- orthorhombic CaNi5Al7 [#44], neutral v(Al) center (next to 8 Al, 1 Ca and 5 Ni), 26-atom supercell, elemental reference states: PET-OMat-S (machine-learned potential) formation energy 2.20 eV
- cubic ScRhCoIn [#216]: r2SCAN+rVV10 volume 15.4 Å³ per atom
- tetragonal ScHfCoZn [#99], Zr(Hf) center, x_Zr = 25%: rev-vdW-DF2 (remark: doubtful) net spin moment of the cell 1.035 μB, largest spin moment on one atom 0.307 μB
- monoclinic ZnSbI [#15], In(Zn) center, 1 of 10 replaced: HSE06+D3(BJ) (remark: doubtful) substitution energy 1.26 eV
- V3Co7 [C2/m], (100) surface, 6.2 Å film: PBEsol (remark: doubtful) surface energy 2.99 J/m²
- cubic ScAuZnIn [#216]: r2SCAN calculated band gap 0.00 eV
- MnPd14Ag [P4/mmm], neutral Pd vacancy (site 1 of 5), 32-atom cell, from the pure elements: r2SCAN+rVV10 (remark: doubtful: it includes the strain energy of another functional's geometry) formation energy 1.58 eV
- trigonal Sc2C [#164], Cd(Sc) center, 1 of 18 replaced: HSE06 density of states within about 0.4 eV of the Fermi level 0.477 states/eV per atom
- Sc3Si2 [P4/mbm], Ni substituting for Si, 1 in 12: r2SCAN lattice constant a 7.008 Å, lattice constant c 3.920 Å, mean distance from the doped site to its nearest neighbour 2.347 Å, change in volume per atom -0.696 %
- triclinic HfVPd3Te10 [#1]: LDA density of states within about 0.4 eV of the Fermi level 0.507 states/eV per atom, spin polarisation near the Fermi level 14.58 %, largest spin moment on one atom 0.769 μB
- monoclinic Ba3Zn2Sn2 [#12], neutral v(Zn) center, 28-atom supercell, elemental reference states: PBEsol formation energy 0.50 eV
- monoclinic ordered In0.25Ga0.75Se [#10], sheet, 2 ML: PBEsol+D3(BJ) hole mass (harmonic mean over directions) 2.605 m_e
- hexagonal Ti5Co3 [#193], neutral O(i) center, 32 atoms per supercell: r2SCAN largest shift of a host atom 0.050 Å
- tetragonal Mg3Pd2In [#123]: r2SCAN+SOC volume 17.9 Å³ per atom
- orthorhombic MnSe [#38], Sb(Se) center (5-fold site), 1 of 12 replaced: r2SCAN lattice constant a 3.806 Å, lattice constant b 11.63 Å, lattice constant c 6.466 Å, mean distance from the doped site to its 5 nearest neighbours 2.753 Å, change in volume per atom 0.194 %
- tetragonal Ba2Pt3PdZn4 [#115], neutral v(Zn) center (site 3 of 3), 30 atoms per supercell: OFR2 density of states within about 0.4 eV of the Fermi level 0.304 states/eV per atom
- trigonal HgSbP [#156]: PBEsol lattice constant a 3.826 Å, lattice constant c 5.429 Å, density 8.526 g/cm³, mean distance to the nearest neighbour 2.720 Å, shortest distance between two atoms 2.660 Å
- MgGaAlO4 [Imma]: G0W0+BSE refractive index at 589 nm with excitons 1.796
- orthorhombic Ti2TaSi6 [#21], neutral Ta(Ti) center, 36-atom supercell, elemental reference states: SOGGA (remark: doubtful: it includes the strain energy of another functional's geometry) formation energy 0.07 eV
- rhombohedral Ba2SrRuO6 [#148], Cl(O) center, 1 of 24 replaced: r2SCAN (remark: not the ground state) lattice constant a 6.173 Å, lattice constant c 14.75 Å, mean distance from the doped site to its nearest neighbour 2.451 Å, change in volume per atom 3.168 %
- tetragonal Cd4ZnS4Te [#119]: Stillinger-Weber (force field) volume 25.3 Å³ per atom
- monoclinic Ba2MgBi2 [#15], Au(Mg) center, 1 of 6 replaced: SevenNet-l3i5 (machine-learned potential) substitution energy 0.32 eV
- trigonal PS2 [#164]: rev-vdW-DF2 calculated band gap 0.00 eV
- orthorhombic CrCo5 [#38], (010)-oriented surface, 4.9 Å slab: r2SCAN (remark: doubtful) net magnetic moment 1.50 μB per atom
- K2VBr6, (111) film, thickness t ≈ 12 Å (ordered-cell indices), Rb substitution at the outermost K sites: r2SCAN net magnetic moment 0.11 μB per atom
- monoclinic Ba3Pd2Zn4 [#12], Li(Zn) center (next to 1 Pd and 2 Zn), 1 of 12 replaced: r2SCAN lattice constant a 12.15 Å, lattice constant b 4.531 Å, lattice constant c 9.105 Å, mean distance from the doped site to its 3 nearest neighbours 2.735 Å, change in volume per atom 0.813 %
- orthorhombic Cu3ZnAl2 [#74], (001)-oriented surface, 6.3 Å slab: r2SCAN+rVV10 work function 4.80 eV
- trigonal CrTiHfN3 [#156], (11-20)-oriented surface, 9.2 Å slab: HSE03 (remark: not the ground state) calculated band gap 0.00 eV
- B2 SmRh: PBEsol lattice constant a 3.417 Å [expt.: a = 3.466 Å (diffraction)]
- YIr4Ga6, (001) film, thickness t ≈ 9 Å (ordered-cell indices): mBEEF density of states within about 0.2 eV of the Fermi level 0.517 states/eV per atom
- orthorhombic NbW2Mo4 [#69], (100)-oriented surface, 7.9 Å slab: PBEsol surface energy 3.73 J/m²
- monoclinic TiNb4 [#12]: HSE06 density of states within about 0.2 eV of the Fermi level 1.121 states/eV per atom